Calculations on 3C-SiC (F4̄3m, no. 216) (ε = +2.4% along [001], all other strain components zero) with DFT-PBEsol (remark: without LO-TO splitting) yield an ω_max(Γ) of 768 1/cm. As measured, unstrained SiC (3C (zinc blende), F-43m) has a highest zone-centre phonon of 797.5 cm⁻¹ (292 K, FTIR reflectance).

With DFT-PBEsol, we obtain for Ga2AsSb (P3m1) (on the lattice of In2AsSb) (remark: without LO-TO splitting) an ω_max(Γ) of 189 1/cm.

Calculations on HgZn (P-6m2) with PET-OMAD-S (machine-learned potential) (remark: without LO-TO splitting) yield an ω_max(Γ) of 165 1/cm.

With RPBE, we obtain for trigonal CsAu₃Se₂ (P3̄m1, no. 164) (biaxial ε∥ = -2.25%, (101̄0) plane) (remark: without LO-TO splitting) an ω_max(Γ) of 233 1/cm.